AsSb2Te4 (space group R-3m); rVV10; volume 32.1 Å³/atom
Ga4Al2PSb5 (space group P3m1); HSE06; computed band gap 0.47 eV
C44H34N2S6 (space group P-1); r2SCAN+D3(BJ); computed band gap 0.16 eV
Al2Fe3Mn (space group Cmmm), pressure: 6 GPa; vdW-DF2; net moment 0.24 μB/atom
Nb4Ta3Hf (space group Cmmm); MACE-MPA-0 (machine-learned potential); shear modulus (Hill average) 19.48 GPa; Young's modulus (Hill average) 56.00 GPa; Poisson's ratio (Hill average) 0.438; longitudinal speed of sound in a polycrystal 3.813 km/s; transverse speed of sound in a polycrystal 1.270 km/s; elastic Debye temperature 161.8 K
SeO4 (space group C2/c); rVV10 (remark: not the ground state); density 3.168 g/cm³; lattice constant a 8.458 Å; lattice constant c 6.705 Å; β of the conventional cell 110.3 °; mean distance from the Se site to its 4 nearest neighbours 1.704 Å
AlCr6P (space group Pm-3); r²SCAN; density of states within about 0.2 eV of the Fermi level 0.625 states/eV per atom; shear modulus (Hill average) 156.2 GPa; Young's modulus (Hill average) 388.1 GPa; elastic constant C11 491.1 GPa; elastic constant C12 130.7 GPa; elastic constant C44 142.0 GPa
CuDyOSe (space group P4/nmm); PBEsol; lattice constant a 3.857 Å; lattice constant c 8.574 Å; density 8.356 g/cm³; mean distance to the nearest neighbour 2.351 Å; shortest distance from O to its first shell of neighbours 2.228 Å; longest distance from O to its first shell of neighbours 2.228 Å; vs measured: a = 3.886 Å
V2MgO4 (space group Cmcm), magnetic moments reversed on every other (010) plane; HSE06 (remark: doubtful); computed smallest direct gap 2.199 eV
Rb3CrTe4 (space group I-43m), -1.5% biaxial strain in the (001) plane, other dimensions held; r²SCAN; net moment 0.12 μB/atom
Ni3AgSn2Sb (space group Cm), +1.5% biaxial strain in the (100) plane; PBEsol+DMFT; largest lasting moment of a d shell in the paramagnet 0.055 μB; largest instantaneous moment of a d shell 0.960 μB; mass enhancement of the quasiparticles 1.224
B20 CoGe (space group P213); vdW-DF2; energy of formation 0.08 eV/atom
AgC2N3 (space group Pnma), (100) plane strained biaxially by +2.4%; LDA; computed band gap 3.41 eV
MoWSi3C5 (space group R3m), (0001) plane strained biaxially by -4.5%; MACE-MPA-0 (machine-learned potential); energy relative to the unstrained cell 55.38 meV/atom; mean in-plane stress, positive in tension -19.28 GPa
SnInNiPd (space group P4mm); r²SCAN; computed band gap 0.00 eV
Mo2V2FeCoGa2 (space group P-4m2); PET-OMat-S (machine-learned potential) (remark: without LO-TO splitting); top optical phonon 273 cm-1
C15 ZrFe2 (space group Fd-3m), -1.5% biaxial strain in the (001) plane; EAM (force field); energy relative to the unstrained cell 6.685 meV/atom; mean in-plane stress, positive in tension -5.256 GPa
PbGeS3 (space group P-31m); rev-vdW-DF2; energy of formation -0.37 eV/atom
GaGdO3 (space group Cmcm); PBEsol; net moment 1.40 μB/atom
PtTi2Se6 (space group C2/m), pressure: 6 GPa; HSE06+D3(BJ); volume 18.8 Å³/atom
Bi3Mg4Cs (space group P4/mmm); PET-OMat-S (machine-learned potential); energy of formation -0.34 eV/atom
VO (space group P63mc); N12; density of states within about 0.4 eV of the Fermi level 1.065 states/eV per atom; energy relative to the R-3m structure 52.49 meV/atom
Co2Pd6Ni (space group Fmmm), +1.5% biaxial strain in the (001) plane; PBEsol+DMFT; computed band gap 0.00 eV
ZnCd2PbSe4 (space group Pm); PBEsol; energy of formation -0.49 eV/atom
Ca2Pd4As3Sb (space group P-4m2); HSE06; computed band gap 0.00 eV
Al2In2P3Sb (space group R3m), (11-20) plane strained biaxially by -3%; MS-B86bl; computed band gap 0.00 eV
PdBr2 (space group Pa-3); PBEsol; computed band gap 0.00 eV
Mn2B2Sn (space group Cmmm); PBEsol; density of states within about 0.2 eV of the Fermi level 0.718 states/eV per atom; spin polarisation near the Fermi level -0.15 %; largest spin moment on one atom 0.386 μB
chalcopyrite CuGaS2 (space group I-42d), -1% uniaxial strain along [110]; HSE06; computed band gap 2.23 eV; vs measured: unstrained CuGaS2 (I-42d): band gap = 2.33 eV
ZrTeSe4 (space group C2/m); HSE06+D3(BJ); energy of formation -0.75 eV/atom
Mn2AlIn (space group P4/mmm); PBEsol; energy of formation 0.06 eV/atom
Cu5Ta (space group P4/mmm); MACE-MPA-0 (machine-learned potential); volume 13.0 Å³/atom